Calculations on RbH₃Se₂O₆ (#19) with DFT-PBE yield an a of 6.092 Å, a cell parameter along the b axis of 6.568 Å and a c-axis lattice parameter of 18.302 Å. When RbH3Se2O6 (P212121) is measured, a = 5.919, b = 6.252, c = 17.951 Å (diffraction, on the paper's own axes).
Calculations on VNaSi₂O₆ (#15) with r2SCAN+U yield an incompressibility of 126 GPa. When it is measured, the bulk modulus is 114.7 GPa (single crystal, single-crystal XRD in diamond-anvil cell to 11 GPa).
With revTPSS, we obtain for monoclinic magnesium tungstate an a of 4.710 Å, a cell parameter along the b axis of 5.700 Å, a c-axis lattice parameter of 4.936 Å and an interaxial angle β of 90.56 degrees. In experiments on it, a = 4.689, b = 5.675, c = 4.929 Å (on the paper's own axes).
With DFT-HSE06, we obtain for AlTi₂C MAX phase (#194) an isotropic shear modulus of 130 GPa, a polycrystalline Young's modulus E of 304 GPa, a polycrystalline Poisson's ratio ν of 0.167, an elastic modulus C11 of 344 GPa, an elastic modulus C12 of 68.5 GPa and an elastic modulus C13 of 60.5 GPa. In the lab, it shows a shear modulus of 118.8 GPa (polycrystal, 298 K, resonant ultrasound spectroscopy), a Young's modulus of 277 GPa (polycrystal, ultrasonic speeds of sound) and a Poisson's ratio of 0.19.
With BLYP, we obtain for c-indium oxide (remark: of the electrons alone, at long wavelengths) a refractive index of 2.27 and a linear birefringence of 0.000. Measurements on In2O3 (Ia-3) find a refractive index of 2.043 (single crystal, at 800 nm).
With LC-ωPBE, we obtain for barium orthovanadate (Ba₃V₂O₈) (#166) (r²SCAN-relaxed geometry) a calculated smallest direct gap of 11.14 eV. In the lab, Ba3V2O8 (R-3m) shows an optical gap of 3.57 eV (powder, diffuse reflectance edge).
Calculations on rhombohedral silver tantalate (#161) (r²SCAN-relaxed geometry) with evGW0 yield a calculated bandgap of 3.99 eV.
Calculations on akimotoite (magnesium metasilicate) (#148) with DFT-PBEsol yield an isotropic shear modulus of 124 GPa, a polycrystalline Young's modulus E of 308 GPa, a polycrystalline Poisson's ratio ν of 0.242, an elastic modulus C11 of 434 GPa, an elastic modulus C12 of 146 GPa and an elastic modulus C13 of 77.8 GPa. Experimentally, it has a shear modulus of 132 GPa (single crystal, Brillouin spectroscopy at room conditions), a Poisson's ratio of 0.24 (akimotoite), a C11 of 472 GPa (ilmenite structure, 298 K), a C12 of 168 GPa (ilmenite structure, 298 K) and a C13 of 70 GPa (ilmenite structure, 298 K). Experimentally, MgSiO3 (phase not stated) has a Young's modulus of 90 GPa (ceramic).
With LAK, we obtain for AuAgTe₄ (#13) a formation enthalpy of -0.10 eV per atom.
Calculations on γ-Ag2WO4 (Fd-3m) with B3LYP yield a cell volume per atom of 15.6 Å³/atom.
With revPBE, we obtain for paraelectric antimony sulfoiodide (remark: it relaxed far from the starting structure) a cell volume per atom of 52.2 Å³/atom. As measured, it has a volume of 29.49 Å³/atom (diffraction).
With DFT-r2SCAN, we obtain for B19 PdTi a formation enthalpy of -0.55 eV per atom.
With DFT-r2SCAN, we obtain for L12 AlZr₃ an isotropic shear modulus of 59.1 GPa, a polycrystalline Young's modulus E of 149 GPa, a polycrystalline Poisson's ratio ν of 0.258, an elastic modulus C11 of 153 GPa, an elastic modulus C12 of 76.8 GPa and an elastic modulus C13 of 76.8 GPa. In the lab, it shows a Young's modulus of 135 GPa (L1_2).
Calculations on Th3P4-type La₃Te₄ with r2SCAN+D3 yield a compressional wave velocity vp of 3.64 km/s, a transverse sound velocity of 1.92 km/s and a Debye temperature of 201 K. Measurements on it find a Debye temperature of 205 K (calorimetric, low-temperature heat capacity).
Calculations on mercurous sulfate (Hg₂SO₄) (#13) with LAK yield a formation enthalpy of -1.04 eV per atom. In the lab, it shows a formation enthalpy of -740 kJ/mol (298.15 K, CODATA evaluation of measurements).
Calculations on fluorite cadmium fluoride (#225) with revPBE+D3 yield an isotropic shear modulus of 27.2 GPa, a polycrystalline Young's modulus E of 74.2 GPa, a polycrystalline Poisson's ratio ν of 0.366, an elastic modulus C11 of 162 GPa, an elastic modulus C12 of 57.3 GPa and an elastic modulus C13 of 57.3 GPa. As measured, it has a shear modulus of 33.01 GPa (fluorite, 295 K, Hill average of single-crystal constants, ultrasonic pulse), a Poisson's ratio of 0.358 (fluorite, 295 K, Hill average of single-crystal constants, ultrasonic pulse), a C11 of 182.7 GPa and a C12 of 68 GPa (fluorite, single crystal, 300 K, ultrasonic).
With SCAN, we obtain for thallium(III) oxide (Tl₂O₃) (#206) a cell volume per atom of 14.9 Å³/atom. In experiments on Tl2O3 (Ia-3), the volume is 14.61 Å³/atom (diffraction).
Calculations on cesium iodate (CsIO₃) (#160) with B3LYP yield a calculated smallest direct gap of 4.98 eV. When it is measured, the band gap is 4.2 eV (powder).
Calculations on Ti₄CdCu₃O₁₂ (#204) with r2SCANh yield an a of 7.364 Å. In the lab, Ti4CdCu3O12 (Im-3) shows a = 7.39 Å (diffraction).
With DFT (LDA), we obtain for c-boron nitride an elastic modulus C33 of 824 GPa, an elastic modulus C44 of 476 GPa and an elastic modulus C66 of 476 GPa. In experiments on it, the C44 is 480 GPa.
Calculations on Sn₄As₃ (#166) with vdW-DF-cx yield a cell volume per atom of 24.9 Å³/atom. Measurements on it find a volume of 24.76 Å³/atom (diffraction).
With HSE06+D3, we obtain for γ-Ge3N4 (Fd-3m) a calculated smallest direct gap of 3.63 eV.
Calculations on chalcopyrite cadmium tin arsenide with OFR2 yield an isotropic shear modulus of 24.8 GPa, a polycrystalline Young's modulus E of 65.1 GPa, a polycrystalline Poisson's ratio ν of 0.314, an elastic modulus C11 of 79.7 GPa, an elastic modulus C12 of 47.7 GPa and an elastic modulus C13 of 48.0 GPa. As measured, it has a Young's modulus of 75.3 GPa.
With PBE+D3, we obtain for tetragonal CsO2 (I4/mmm) a formation enthalpy of -0.94 eV per atom. When it is measured, the formation enthalpy is -286 kJ/mol (298 K, Kubaschewski thermochemical tables).